Computed values

We ran MACE-MPA-0 (machine-learned potential) on InGaScAlO6 in Cm and found that its E_form is -2.52 eV/atom. We ran PBE+D3(BJ) on a sheet of 1T-PtSe2 in P-3m1 (2 layers) and found that its IP is 4.79 eV. We ran DFT-PBE on the (010) face of SnSi5 in Imm2 (5.9 Å film, hydrogen-capped) and found that its computed minimum vertical band gap is 1.125 eV. When the (010) surface of Al6As4SbP in Cm (6.1 Å film) is calculated with DFT-PBE (remark: doubtful: the gap is so narrow that the bands may be crossed or inverted), the computed minimum vertical band gap is 0.166 eV. When the (100) face of ZrGa3 in I4/mmm (5.9 Å film) is calculated with DFT-r2SCAN, the D(E) averaged from about 0.2 eV below to about 0.2 eV above EF is 0.528 states/eV per atom. When the neutral point defect V_In in CuInSSe in Pmm2 (32-atom cell, from the pure elements) is calculated with SevenNet-0 (machine-learned potential), the E_form is 2.21 eV. When the point defect Sn_Sb (site 3 of 4) in Al3AsSb2 in P3m1 (1 in 12) is calculated with DFT-PBE (remark: doubtful: it includes the strain energy of another functional's geometry), the substitution energy is 1.04 eV. We ran DFT (LDA) on the neutral point defect V_Si (next to 2 Ni, 2 Si and 5 Ti) in Ti3NiSi4 in Pm (32-atom cell) (remark: doubtful: the average over energy may be far from the value at the Fermi level itself, and can even change the other way) and found that its D(E) averaged from about 0.4 eV below to about 0.4 eV above EF is 0.577 states/eV per atom. When an isolated sheet of Ga2TeSe in R3m (3 layers) is calculated with r2SCAN+D3(BJ), the mean nearest-neighbour distance is 2.496 angstrom, the separation of the outermost nuclei along the surface normal is 21.26 angstrom and the average layer spacing d_avg is 8.215 angstrom. We ran DFT-PBEsol on the (110) face of L21 Ni2MgSn (6.5 Å film) and found that its mean nearest-neighbour distance is 2.555 angstrom, its extent of the slab's atomic coordinates along the surface normal is 4.679 angstrom and its minimum nearest-neighbour distance is 2.440 angstrom. We ran SCAN on the neutral point defect Hf_i in FeB-type HfSi in Pnma (32-atom cell) and found that its D(E) averaged from about 0.4 eV below to about 0.4 eV above EF is 0.366 states/eV per atom. When the point defect Cd_Bi in RbBi2 in Fd-3m (25% Cd) is calculated with DFT-r2SCAN, the a-axis lattice constant is 9.472 angstrom, the mean dopant-site bond length (CN = 6) is 3.239 angstrom and the relative change in volume per atom is -5.918 %. When RbKBa3Sr3 in Pm is calculated with DFT-r2SCAN, the E_form is 0.12 eV/atom. We ran DFT-PBE on the (100) face of LaRhSi3 in I4mm (4.3 Å film) and found that its electron work function is 4.08 eV. When AlIn7Ga4As12 in P1 is calculated with PBE+D4, the computed bandgap is 0.00 eV. We ran HSE06@PBE on the (110) face of cubic AlN in F-43m (4.6 Å film) and found that its computed minimum vertical band gap is 3.405 eV. When AlN (F-43m) is measured, the smallest direct gap is 5.93 eV (film, spectroscopic ellipsometry). We ran DFT-PBEsol on the (001) face of Hf3CN2 in Immm (19.3 Å film) and found that its D(E) averaged from about 0.2 eV below to about 0.2 eV above EF is 0.304 states/eV per atom. When the neutral point defect V_Se (site 1 of 3) in a sheet of As2Se3 (30-atom cell, As-rich) is calculated with DFT-r2SCAN (remark: doubtful: it includes the strain energy of another functional's geometry), the E_form is 0.76 eV. We ran MACE-MPA-0 (machine-learned potential) on LaYTaNbO8 in P2 and found that its isotropic shear modulus μ (Hill approximation) is 58.40 GPa, its aggregate Young's modulus Y (VRH) is 153.4 GPa, its highest Γ-point phonon frequency of the simulation cell is 756.5 cm⁻¹, its excess enthalpy over a mechanical mixture of P2 LaYTa2O8 and P2 LaYNb2O8 is 0.740 meV/atom, its ν_VRH is 0.314 and its polycrystalline longitudinal sound velocity is 5.754 km/s. We ran DFT-PBE on a neutral In vacancy (site 3 of 4) in In4AlPAs4 in Cm (30-atom cell) and found that its average outward displacement of the defect's nearest neighbors is -0.199 angstrom and its maximum change in position of a host atom is 0.403 angstrom. When the point defect O_N (site 3 of 6) in Ga5AlN6 in Cm (1 in 18) is calculated with DFT-PBEsol, the substitution energy is -0.59 eV. We ran DFT-PBE on HfZrO4 in P-4m2 and found that its computed maximum gap around the Fermi energy is 4.259 eV and its computed gap between the highest occupied and lowest unoccupied levels is 4.259 eV. When the (110) face of B2 RuTi (10.9 Å film) is calculated with DFT-PBE, the mean nearest-neighbour distance is 2.613 angstrom, the extent of the slab's atomic coordinates along the surface normal is 8.727 angstrom and the minimum nearest-neighbour distance is 2.533 angstrom. We ran DFT-r2SCAN on the (001) surface of rock-salt HfN in Fm-3m (13.5 Å film) and found that its D(E) averaged from about 0.2 eV below to about 0.2 eV above EF is 0.269 states/eV per atom.